Computed values

1. orthorhombic Hf3Ga5 (Pmmm): WC density of states N(E) averaged over approximately E_F ± 0.2 eV 0.478 states/eV per atom
2. L10 CoPt (P4/mmm): SOGGA density of states N(E) averaged over approximately E_F ± 0.2 eV 1.082 states/eV per atom, mean Fermi velocity ⟨v_F⟩ 3.894 10⁵ m/s, spin polarization ratio near the Fermi energy -60.87 %, largest local spin magnetic moment μ_spin 1.799 μ_B [experiment: ordered moment = 1.7 μB (for Co, on a powder)]
3. tetragonal AuIn3Bi3 (I4mm): HSEsol (remark: doubtful) density of states N(E) averaged over approximately E_F ± 0.2 eV 0.444 states/eV per atom
4. tetragonal RhPt5 (P4/mmm), biaxially strained by +4.5% in the (001) plane, cell otherwise fixed: AM05 density of states N(E) averaged over approximately E_F ± 0.2 eV 2.091 states/eV per atom
5. rhombohedral Mg4Rh2PtAu (R-3m), biaxially strained by +1% in the (0001) plane, cell otherwise fixed: DFT (PBEsol) density of states N(E) averaged over approximately E_F ± 0.2 eV 0.190 states/eV per atom, E(ε) − E(0) 2.747 meV per atom, average in-plane stress (tensile positive) 2.933 GPa
6. rhombohedral ScFeO3 (R-3c): DFT-LDA density of states N(E) averaged over approximately E_F ± 0.2 eV 0.797 states/eV per atom, spin polarization ratio near the Fermi energy -58.44 %, largest local spin magnetic moment μ_spin 2.810 μ_B [experiment: ScFeO3 (R3c): ordered moment = 3.71 μB (for Fe, 5 K, neutron powder diffraction)]
7. hexagonal Ti3Cu2In3 (P-62m): rVV10 density of states N(E) averaged over approximately E_F ± 0.2 eV 0.886 states/eV per atom, spin polarization ratio near the Fermi energy -18.77 %, largest local spin magnetic moment μ_spin 0.125 μ_B
8. cubic Sn3CdS4 (Pm-3m), (001)-plane biaxial strain: -1.6%: r2SCAN meta-GGA density of states N(E) averaged over approximately E_F ± 0.2 eV 0.130 states/eV per atom, E(ε) − E(0) 6.494 meV per atom, average in-plane stress (tensile positive) -2.716 GPa
9. orthorhombic Pd6AgAl2 (Fmmm): vdW-DF2 density of states N(E) averaged over approximately E_F ± 0.2 eV 0.327 states/eV per atom
10. monoclinic Ru3Ge4 (C2/m), lattice parameters set to Ni3Ge4 values: r2SCAN meta-GGA density of states N(E) averaged over approximately E_F ± 0.2 eV 0.530 states/eV per atom
11. tetragonal Sc4AsS4 (I4/m): WC density of states N(E) averaged over approximately E_F ± 0.2 eV 0.291 states/eV per atom
12. RuNi2Al3 (P-3m1): mBEEF density of states N(E) averaged over approximately E_F ± 0.2 eV 0.498 states/eV per atom
13. rhombohedral MgTi3Fe4 (R-3m): WC density of states N(E) averaged over approximately E_F ± 0.2 eV 0.936 states/eV per atom, spin polarization ratio near the Fermi energy -69.43 %, largest local spin magnetic moment μ_spin 0.817 μ_B
14. MgZn2SeTe2 (Immm): WC density of states N(E) averaged over approximately E_F ± 0.2 eV 0.243 states/eV per atom
15. rhombohedral Co3Ni (R-3m): LDA+SOC density of states N(E) averaged over approximately E_F ± 0.2 eV 1.181 states/eV per atom, largest local spin magnetic moment μ_spin 1.524 μ_B, maximum on-site orbital magnetic moment (absolute value) 0.064 μ_B
16. rhombohedral Ba2PtNi3 (R-3m), uniaxial [0001] strain of +2%, laterally clamped: BEEF-vdW density of states N(E) averaged over approximately E_F ± 0.2 eV 0.489 states/eV per atom
17. Ru2NiCu5 (P3m1): r2SCAN+rVV10 density of states N(E) averaged over approximately E_F ± 0.2 eV 0.768 states/eV per atom
18. tetragonal La2PdAl (P4/mmm): OFR2 density of states N(E) averaged over approximately E_F ± 0.2 eV 0.831 states/eV per atom, mean Fermi velocity ⟨v_F⟩ 4.084 10⁵ m/s
19. tetragonal YFe2Ge2 (I4/mmm), (001)-plane biaxial strain: +0.75%: PBEsol+SOC density of states N(E) averaged over approximately E_F ± 0.2 eV 0.969 states/eV per atom, largest local spin magnetic moment μ_spin 0.422 μ_B, maximum on-site orbital magnetic moment (absolute value) 0.012 μ_B
20. monoclinic Ba4SiGe3 (Cm), uniaxial strain ε = -1.6% along [010]: HSE06 hybrid DFT density of states N(E) averaged over approximately E_F ± 0.2 eV 0.220 states/eV per atom, E(ε) − E(0) 1.580 meV per atom, tension-positive uniaxial stress -1.007 GPa
21. In3GaAs4 (I4/mmm), +1.6% biaxial strain in the (001) plane: r2SCAN meta-GGA density of states N(E) averaged over approximately E_F ± 0.2 eV 0.555 states/eV per atom, E(ε) − E(0) 5.703 meV per atom, average in-plane stress (tensile positive) 2.472 GPa
22. rhombohedral Ga2AsSb (R3m): r2SCAN meta-GGA density of states N(E) averaged over approximately E_F ± 0.2 eV 0.021 states/eV per atom
23. rhombohedral In3Al2N2As3 (R3m), biaxially strained by +2.4% in the (0001) plane, cell otherwise fixed: r2SCAN meta-GGA density of states N(E) averaged over approximately E_F ± 0.2 eV 0.070 states/eV per atom, E(ε) − E(0) 13.25 meV per atom, average in-plane stress (tensile positive) 4.179 GPa
24. rhombohedral La2PdCuO6 (R-3), (0001)-plane biaxial strain: +1%: WC density of states N(E) averaged over approximately E_F ± 0.2 eV 0.500 states/eV per atom